First-principles data

DFT-PBEsol run on Fe₂Co₂In (R3̄m, #166) finished: density = 9.165 g/cm3, mean nearest-neighbour distance = 2.438 Å, unit cell dimension a = 4.088 Å, unit cell dimension c = 12.94 Å, average In-site bond length (14 nearest neighbors) = 2.710 Å
hybrid DFT (HSE06) run on cubic perovskite TlMnCl₃ finished: magnetic moment = 0.0 μB/atom
r2SCAN+rVV10 run on MoPt₂Se₆ (C2/m, #12) finished: average Mo-site bond length (6 nearest neighbors) = 2.595 Å
hybrid DFT (HSE06) run on KTi₂F₇ (Cmmm, #65) finished: magnetic moment = 0.2 μB/atom
SCAN run on Y₂BiO₂ (I4/mmm, #139), under uniaxial strain of +3.6% in the [100] direction finished: electronic DOS in a window of about ±0.2 eV centered on the Fermi energy = 0.119 states/eV per atom
PBEsol+DMFT run on Hf₃Ti₃CoSeS (P6̄, #174), under biaxial strain of -0.8% in the (0001) plane finished: largest lasting magnetic moment of any d shell in the paramagnetic regime = 0.137 μ_B, instantaneous d-shell moment (maximum over sites) = 1.614 μ_B, QP mass enhancement = 1.141
mTASK run on Au₂GeSe₃ (Cmc2₁, #36), under biaxial strain of +1.5% in the (100) plane finished: harmonic average of the effective mass of holes over crystal directions = 0.844 m₀
HSE12s run on Rh₅Cu₃ (Cmmm, #65) finished: K_0 = 210 GPa
DFT (r2SCAN) run on KAcFeH₆ (P3m1, #156) finished: effective mass of electrons = 1.04 m₀
DFT (r2SCAN) run on I (I4/mmm), at 2 GPa finished: electronic DOS in a window of about ±0.2 eV centered on the Fermi energy = 0.455 states/eV per atom, ⟨v_F⟩ = 13.28 10⁵ m/s
DFT (r2SCAN) run on In₂AgSb (P4/mmm, #123) finished: electronic DOS in a window of about ±0.2 eV centered on the Fermi energy = 0.425 states/eV per atom, ⟨v_F⟩ = 9.892 10⁵ m/s
DFT-PBEsol run on CuIn₂Bi (R3m, #160) finished: volume = 24 A^3/atom
DFT (r2SCAN) run on GeSe (P6₃/mmc, #194), under biaxial strain of -2.4% in the (101̄0) plane finished: unit cell dimension c = 6.882 Å, density = 5.710 g/cm3, mean nearest-neighbour distance = 2.791 Å, distance from selenium to the closest atom in its first coordination shell = 2.791 Å, longest Se–neighbour distance in the first coordination sphere = 2.848 Å, out-of-plane strain ε_⊥ for the (101̄0) orientation = 2.331 % [experiment: unstrained GeSe (orthorhombic, Pnma): density 5.6 g/cm³ (298 K)]
DFT-PBEsol run on LiLuCl₄ (I4₁/a, #88) finished: median optical transition energy = 8.585 eV, harmonic average of the effective mass of holes over crystal directions = 1.734 m₀
PET-OMat-S (machine-learned potential) run on Ga₃Sb₄BN₈ (P3m1, #156) finished: volume = 16 A^3/atom
hybrid DFT (HSE06) run on Ag₃Rh₃Ir₆Al₄ (Cm, #8), P = 6 GPa finished: calculated band-gap energy = 0.0 eV
HISS run on C₆N₆O₃ (P2₁, #4), P = 4 GPa finished: calculated band-gap energy = 3.9 eV
DFT (r2SCAN) run on C₆H₁₆I₂N₂Pd (C2/c, #15), P = 2 GPa (remark: doubtful) finished: harmonic average of the effective mass of holes over crystal directions = 1.825 m₀
DFT (r2SCAN) run on half-Heusler TiPtGe finished: harmonic average of the effective mass of holes over crystal directions = 0.609 m₀
BEEF-vdW run on Co₇Pd (P6̄m2, #187) finished: electronic DOS in a window of about ±0.2 eV centered on the Fermi energy = 0.869 states/eV per atom, spin polarization near E_F = -67.41 %, largest local magnetic moment (spin contribution) = 1.693 μ_B
hybrid DFT (HSE06) run on In₂GaAlN₄ (Amm2, #38), under uniaxial strain of -0.5% in the [100] direction finished: volume = 13 A^3/atom
SevenNet-l3i5 (machine-learned potential) run on CaBPO₅ (P3₁21, #152) finished: volume = 11 A^3/atom [experiment: volume 10.65 Å³/atom (diffraction)]
HSE06+D3 run on CH4N2S (Pmc21), at 1 GPa finished: calculated band-gap energy = 4.5 eV
hybrid DFT (HSE06) run on H₂CdF₄ (C2/m, #12) finished: effective mass of electrons = 0.51 m₀